First-principles data

When Al5P3Se3 (Pmm2) is calculated with hybrid DFT (HSE06), the calculated energy band gap is 1.6 eV.
We ran the RPA on the bulk modulus (on r²SCAN's orbitals) on CsAlO2 (cesium aluminate) (Fd-3m) and found that its bulk modulus in the random-phase approximation is 102 GPa.
When Ba4Ga3Si (Pmm2) (no spin) is calculated with DFT (r2SCAN), the bulk modulus is 24 GPa.
When GeTe (Pnma) is calculated with r²SCAN+rVV10, the cell volume per atom is 28 Å3/atom. In experiments on GeTe (Fm-3m), the volume is 27.16 Å³/atom (diffraction).
We ran G0W0@HSE06 with spin-orbit coupling on Hf3AsN (Cmcm) and found that its signed inversion gap at the G0W0 level (negative when bands are inverted) is 0.11 eV and its class margin from G₀W₀ quasiparticle energies is 0.11 eV.
We ran DFT (r2SCAN) on Ruddlesden-Popper barium orthostannate and found that its modulus of rigidity is 56 GPa and its Young's modulus (Y) is 144 GPa.
We ran r²SCAN, of the electrons alone, at long wavelengths on stibnite antimony sulfide (Pnma) and found that its index of refraction (n) is 3.342 and its optical birefringence is 0.907. In the lab, it shows a refractive index of 4.49 (stibnite, single crystal, at 589 nm, smaller of two measured principal indices) and a size of the birefringence of 0.61 (stibnite, single crystal, at 610 nm, difference of two measured principal indices).
When the (311) surface plane of Pd3MgP2 (C2/m) is calculated with DFT (r2SCAN), the E_vac − EF is 4.8 eV.
We ran hybrid DFT (HSE06) on body-centered cubic selenium hexafluoride and found that its calculated energy band gap is 6.9 eV.
We ran DFT-PBEsol on cubic boron arsenide and found that its bulk modulus is 140 GPa. When BAs (F-43m) is measured, the bulk modulus is 148 GPa (cubic).
We ran DFT (r2SCAN) on Cu2GeSeS2 (Cmc21) and found that its E_f is -0.4 eV per atom.
When Ca3N2 (P-3m1) is calculated with the RPA on formation and cohesion (on r²SCAN's orbitals), the compound formation energy from RPA total energies is -0.74 eV per atom and the cohesive energy in the random-phase approximation is 3.58 eV per atom. Measurements on Ca3N2 (Ia-3) find a formation enthalpy of -103.2 kcal/mol.
When Ni2La3Ge2 (Immm) is calculated with DFT (r2SCAN), the cell volume per atom is 24 Å3/atom.
We ran hybrid DFT (HSE06) on ordered Hf0.25Ti0.75O2 (P2/c) and found that its E_f is -3.3 eV per atom.
We ran r²SCAN+rVV10 on Th2Cu2Sn (Cmmm) and found that its E_f is -0.4 eV per atom.
We ran r²SCAN+U on V3HfO9 (Ama2) and found that its E_f is -2.7 eV per atom.
We ran HSE06, with r²SCAN's spin-orbit correction on Ag3SbTe3 (Pnma) (light: sun, lifetime: 1, gap: HSE06, bands: semilocal) and found that its calculated cell absorber Eg is 1.24 eV.
When the (221) surface plane of WThB4 (Cmmm) is calculated with DFT (r2SCAN), the E_vac − EF is 3.7 eV.
When In2BaTe4 (Cccm) is calculated with r²SCAN+rVV10, the magnetic moment is 0.0 μB/atom.
We ran r²SCAN+rVV10 on C6H4BO2Br (C2/c) and found that its cell volume per atom is 11 Å3/atom. In experiments on it, the volume is 12.09 Å³/atom (120 K, diffraction).
We ran DFT (r2SCAN) on ZnRhHf (Cmcm) and found that its density is 11.66 g/cm^3, its E_hull (compound itself excluded from the hull) is -36 meV atom⁻¹, its crystal binding energy relative to isolated atoms is 5.17 eV per atom and its DOS at EF is 0.42 per eV per atom.
When Rh2LaP2 (P4/nmm) is calculated with DFT (r2SCAN), the bulk modulus is 162 GPa.
We ran DFT (r2SCAN) on B1 sodium chloride and found that its magnetic moment is 0.0 μB/atom.
When rock-salt MgSe (Fm-3m) is calculated with AFQMC on cohesion (with the RPA's size correction), the cohesive energy from auxiliary-field quantum Monte Carlo is 3.59 eV per atom and the correlation share of E_coh is 33.9 %. Experimentally, MgSe (phase not stated) has a cohesive energy of 662 kJ/mol (heats of formation).
We ran DFT (r2SCAN) on Lu2BaS4 (Pnma) and found that its modulus of rigidity is 39 GPa and its Young's modulus (Y) is 98.2 GPa.
When ZnSO4 (I-4) is calculated with DFT (r2SCAN), the magnetic moment is 0.0 μB/atom.
When InAlSb2 (P-4m2) is calculated with hybrid DFT (HSE06), the magnetic moment is 0.0 μB/atom.
When FeErF6 (Fm-3m) is calculated with hybrid DFT (HSE06) (remark: 4f levels left out), the calculated energy band gap is 5.3 eV.
When Ta3Sn (Pm-3n) is calculated with DFT (r2SCAN), the modulus of rigidity is 38 GPa and the Young's modulus (Y) is 106 GPa.
We ran r²SCAN+rVV10 on the (110) surface plane of SeI2 (selenium diiodide) (P42/mnm) and found that its E_vac − E_VBM is 5.5 eV.
When Ba2S3 (I41md) is calculated with r²SCAN+rVV10, the cell volume per atom is 28 Å3/atom.
When the (010) surface plane of Ga5Ni3Sc2 (Cmc21) (nonmagnetic calculation) is calculated with DFT (r2SCAN), the E_vac − EF is 4.6 eV.